Computed values

| crystal | symmetry | theory | result | expt. |
|---|---|---|---|---|
| La7Nb3W4O30 | P-1 | HSE06 | net spin moment 0.00 Bohr magnetons per atom | - |
| Rb3In2Sb2 | Immm | r2SCAN+rVV10 | E_form -0.48 eV/atom | - |
| MgSiO3 | Pbca | r²SCAN | V/N 10.4 A^3/atom | volume 10.43 Å³/atom (diffraction) |
| Ag2CdSiSeS3 | Pc | r2SCAN+rVV10 | compression modulus 59 GPa | - |
| MgHgSnSiP4 | I-4 | r2SCANh | high-frequency dielectric constant 9.43; minimum optical phonon frequency at q = 0 58 1/cm; ω_max(Γ) with LO–TO splitting 488 1/cm | - |
| LaFe3(BO3)4 | R32 | r2SCAN+U | phonon mean free path at 50% cumulative lattice thermal conductivity at 600 K (BTE, r2SCAN+U) 4.0 nm; 4-phonon to total scattering rate ratio τ_4ph⁻¹/τ_tot⁻¹ for heat-carrying modes (phonon BTE, r2SCAN+U, 600 K) 28.3 % | - |
| (11-26)-oriented Fe7Pt6 surface | R-3m | r²SCAN | vacuum work function 4.61 eV | - |
| In2Ti2O7 | C2/m | r2SCANh | net spin moment 0.00 Bohr magnetons per atom | - |